formula & space group & system & experiment & theory & remark & result \\
\hline
ordered Hf$_{0.5}$Zr$_{0.5}$O & P321 & - & - & DFT-PBEsol & - & formation energy from the elements -2.8 eV/atom \\
epsilon-FeSi-type NiSi & - & - & - & AM05 & - & density of states N(E) averaged over approximately E$_F$ ± 0.2 eV 0.346 states/eV per atom \\
Al$_4$Sr & I4/mmm & - & - & PBE+D3(BJ) & - & cell volume per atom 22 A^3/atom \\
GeSb$_2$S$_2$Te$_2$ & R3m & - & - & vdW-DF-cx & doubtful: it includes the strain energy of another functional's geometry & formation energy from the elements -0.2 eV/atom \\
tetragonal Ruddlesden–Popper Ni$_3$La$_4$O$_{10}$ & - & biaxially strained by +0.8% in the (001) plane & - & PET-OMat-S (machine-learned potential) & - & elastic strain energy 1.454 meV per atom; mean in-plane stress σ$_∥$ (positive = tensile) 2.309 GPa \\
ordered Mg$_{0.5}$Hg$_{0.5}$Se$_{0.75}$Te$_{0.25}$ & Cm & - & - & PET-MAD-S 1.6 (machine-learned potential) & without LO-TO splitting & maximum zone-center phonon frequency (no LO-TO splitting) 287 cm^-1 \\
27R-SiC & R3m & - & SiC (3C, F-43m): formation enthalpy = -62.7 kJ/mol (298 K) & DFT-PBEsol & - & formation energy from the elements -0.3 eV/atom \\
Ir & Im-3m & - & Ir (Fm-3m): volume = 14.15 Å³/atom (diffraction) & AM05 & - & cell volume per atom 14 A^3/atom \\
ordered W$_{0.5}$Mo$_{0.5}$Si$_2$ & P2 & biaxially strained by -0.8% in the (001) plane & - & DFT-PBEsol & - & a-axis length 4.546 Å; cell length b 6.537 Å; lattice parameter c 7.969 Å; density 8.249 g cm⁻³; mean nearest-neighbour distance 2.539 Å; d$_{min}$(Si–first shell) 2.529 Å \\
Al$_2$AgCu$_2$ & R$\bar{3}$m & - & - & PET-OMat-S (machine-learned potential) & - & cell volume per atom 15 A^3/atom \\
ordered Sb$_2$SeS$_{0.5}$Te$_{1.5}$ & Cm & biaxially strained by +4.5% in the (010) plane & - & rSCAN & doubtful: the average over energy may be far from the value at the Fermi level itself, and can even change the other way & density of states N(E) averaged over approximately E$_F$ ± 0.2 eV 0.130 states/eV per atom \\
ordered Hf$_{0.5}$Ti$_{0.5}$WO$_4$ & Pm & -3% strain applied along the [010] axis & - & DFT-PBEsol & - & cell volume per atom 11 A^3/atom \\
ordered W$_{0.5}$Mo$_{0.5}$Te$_2$ & - & 2D sheet & - & DFT-PBE & - & ionization potential 4.7 eV \\
ordered GeSTe$_{0.75}$Se$_{0.25}$ & - & 2D sheet & - & DFT (LDA) & doubtful & E$_{vac}$ − E$_F$ 4.9 eV \\
B2 GaNi & - & - & volume = 12.09 Å³/atom (diffraction) & DFT (LDA) & - & cell volume per atom 12 A^3/atom \\
Ge$_2$Si & Pmn2$_1$ & - & - & DFT-PBE & - & cell volume per atom 23 A^3/atom \\
CrWO$_6$ & Pmma & - & - & MACE-MPA-0 (machine-learned potential) & without LO-TO splitting & maximum zone-center phonon frequency (no LO-TO splitting) 1012 cm^-1 \\
Sc3BBi & Pm-3m & - & - & revTPSS & - & calculated E$_{gap}$ 0.0 eV \\
ordered Sn$_{0.2}$Si$_{0.3}$Ge$_{0.5}$ & R3m & -4.5% strain applied along the [1$\bar{1}$00] axis & - & DFT (r2SCAN) & - & density of states N(E) averaged over approximately E$_F$ ± 0.2 eV 0.071 states/eV per atom \\
trigonal In$_4$GaAlAs$_6$ & P3m1, trigonal & +2.4% biaxial (0001) strain at constant perpendicular cell length & - & hybrid DFT (HSE06) & - & calculated lowest direct bandgap 0.567 eV \\
MnCoNi4Al4 & P4mm & - & - & LAK & doubtful: it includes the strain energy of another functional's geometry & formation energy from the elements -0.5 eV/atom \\
PdFeTe2Se2 & P2/m & - & - & DFT (r2SCAN) & - & net magnetic moment μ 0.2 μB/atom \\
ordered SnPbPI$_{0.5}$Br$_{0.5}$ & - & 2D sheet & - & DFT (LDA) & doubtful & ionization potential 5.3 eV \\
NiPdCoFe$_3$ & P4mm & - & - & optB88-vdW & - & density of states N(E) averaged over approximately E$_F$ ± 0.2 eV 1.109 states/eV per atom; near-E$_F$ spin polarization -73.42 %; largest atomic spin magnetic moment 2.936 μB \\